Simulation summary

[SCAN] tetragonal Al2LuScO6 [I-42m] (remark: doubtful: it includes the strain energy of another functional's geometry): energy of formation = -3.54 eV/atom
[rSCAN] hexagonal RuAl (ruthenium aluminide) [P-6m2]: energy of formation = -0.51 eV/atom; vs observed: RuAl (Pm-3m): formation enthalpy -109 kJ/mol (calorimetry)